Within HSE06@PBE, ordered K$_{0.5}$Rb$_{0.5}$AuO$_{2}$ [Amm2] is found to have a theoretical band gap of 3.18 eV.

Within GW (G0W0@PBE), Ba$_{2}$ZrPbO$_{6}$ [P4/mmm] is found to have a theoretical band gap of 0.99 eV.

Within LDA, In$_{6}$P$_{5}$As [C222] is found to have a theoretical band gap of 0.19 eV.

NaAsS$_{2}$ [R$\bar{3}$m] (at a pressure of 4.5 GPa) was studied in GW (G0W0@PBE), where its theoretical band gap equals 1.77 eV. Experiment gives NaAsS2 (P21/c) at ambient pressure a band gap of 2.23 eV.

Within LAK, HfTa2C2Si [P-3m1] is found to have a theoretical band gap of 0.00 eV.

rocksalt YN [Fm$\bar{3}$m] was studied in LDA (remark: doubtful: the gap is so narrow that the bands may be crossed or inverted), where its theoretical band gap equals 0.06 eV. Measurements on it find a band gap of 1.5 eV.

ordered Hf$_{0.5}$Ti$_{0.5}$N [P4/mmm] (sheared by +3.6% between the [100] and [001] axes) was studied in PBEsol, where its theoretical band gap equals 0.00 eV.

rocksalt LiCl was studied in GW (G0W0@PBE), where its theoretical band gap equals 9.17 eV. In experiments on it, the band gap is 9.5 eV (approximate, exciton absorption not clearly separated, optical absorption).